rVV10 gives Se-site Cr (site 1 of 2) in gamma-gallium selenide (R3m) (1 in 14) a cell spin magnetic moment of 4 Bohr magnetons and a largest atomic spin magnetic moment of 3.696 Bohr magnetons.

r²SCAN predicts that a (0001) surface slab of Rh2Sc3 (about 11 Å thick, with Zr for the outermost Sc) has a mean density of states in a window of roughly ±0.2 eV centred on E_F of 0.709 states/eV per atom.

MS-B86bl predicts that tetragonal Ce2TeSeF2 (P4mm) has a volume of 21.8 Å^3/atom.

rMS-RPBEl gives Cr-site Mn in cubic Cr2Ta (Fd-3m) (1 in 16) a ΔE_sub of -0.09 eV.

HSE predicts that Cu-site Pt in tetragonal Cu2SrO4 (I41/a) (1 in 8) has a cell length a of 5.998 angstrom, a c-axis length of 9.508 angstrom, an average distance from the dopant site to its 4 nearest neighbors of 1.936 angstrom and a relative variation of the volume per atom of 2.046 %.

r²SCAN gives Ag-site Cd in monoclinic AgCsTeS3 (P21/c) (1 in 4) a largest atomic spin magnetic moment of 0.076 Bohr magnetons.

HSE predicts that orthorhombic BiInMg(001) (Pnma) (12.8 Å film) has a mean density of states in a window of roughly ±0.2 eV centred on E_F of 0.193 states/eV per atom.

PET-OMat-S (machine-learned potential) gives the (010) surface of Si3Ge2Sn (Cm) (6.0 Å film, hydrogen-capped) a surface formation energy with respect to the bulk and H2 molecules of 0.144 J m⁻².

r²SCAN predicts that the (010) surface of Fe4Pd3Ni (C2/m) (6.8 Å film) has a surface energy σ of 2.04 J m⁻².

HSE predicts that Al-site Zn in hexagonal AlNi2Ti (P63/mmc) (1 in 8) has a mean density of states in a window of roughly ±0.4 eV centred on E_F of 0.509 states/eV per atom.

As measured, CdI2 (P63mc) has a volume of 35.47 Å³/atom (diffraction). PET-MAD-S 1.6+D3(BJ) (machine-learned potential) gives 16H polytype of CdI2 (P63mc) a volume of 35.5 Å^3/atom.

GGA-PBEsol gives tetragonal Hg3SnSe4(100) (I-42m) (6.3 Å film) a calculated bandgap energy of 1.38 eV.

HSE06+D3(BJ) gives monoclinic Pt2Nb2S7Br (Cm) (far pair) (remark: doubtful: it includes the strain energy of another functional's geometry) a pair association energy (negative favors association) of 1.071 eV.

r²SCAN+rVV10 gives orthorhombic Al3Cu2CoZrLi2 (Amm2) a volume of 14.4 Å^3/atom.

r²SCAN gives Ni-site Co in orthorhombic NiPt3 (Pmmm) (1 in 8) (remark: doubtful: it includes the strain energy of another functional's geometry) a ΔE_sub of -0.19 eV.

r²SCAN+SOC predicts that Ge-site Si (next to 3 Ir) in hexagonal RhIrMg4Ge2 (P-6m2) (1 in 8) (remark: doubtful) has a mean density of states in a window of roughly ±0.4 eV centred on E_F of 0.271 states/eV per atom.

GGA-PBEsol predicts that the (110) surface of Zr5In3 (Fmmm) (7.6 Å film) has a mean density of states in a window of roughly ±0.2 eV centred on E_F of 1.276 states/eV per atom.

DFT-LDA predicts that Hf-site Ti in cubic Pd3Hf (Pm-3m) (1 in 8) (remark: doubtful: it includes the strain energy of another functional's geometry) has a ΔE_sub of 0.87 eV.

r²SCAN0 predicts that As-site Si (site 2 of 3) in trigonal ordered AlP0.25As0.75 (P3m1) (1 in 12) has a calculated largest eigenvalue gap in the neighborhood of the Fermi level of 2.112 eV and a calculated energy gap between occupied and unoccupied states of 0.000 eV.

GGA-PBEsol gives Fe-site Ni in Heusler Co2FeGe (Fm-3m) (25% Ni) a mean density of states in a window of roughly ±0.4 eV centred on E_F of 0.858 states/eV per atom, a spin polarization near E_F of -47.32 %, a cell spin magnetic moment of 17.74 Bohr magnetons and a largest atomic spin magnetic moment of 2.782 Bohr magnetons.

mBEEF predicts that orthorhombic InY2N (Cmcm) (remark: doubtful: it includes the strain energy of another functional's geometry) has a formation energy per atom of -1.20 eV/atom.

r²SCAN predicts that Se substituting for S (3-fold site) in SnGe4S2Te3 (Cm) (1 in 6) (remark: doubtful: the cells may differ in a second way, such as a distortion that only some of them made, so their differences needn't come from the stated change) has a ΔE_sub of -0.15 eV.

HSE gives rhombohedral CrCsSe2(11-20) (R-3m) (5.8 Å film) a largest atomic spin magnetic moment of 3.360 Bohr magnetons.

DFT-LDA gives monoclinic CaKBrI2 (P21/m) (remark: doubtful: it includes the strain energy of another functional's geometry) a formation energy per atom of -2.11 eV/atom.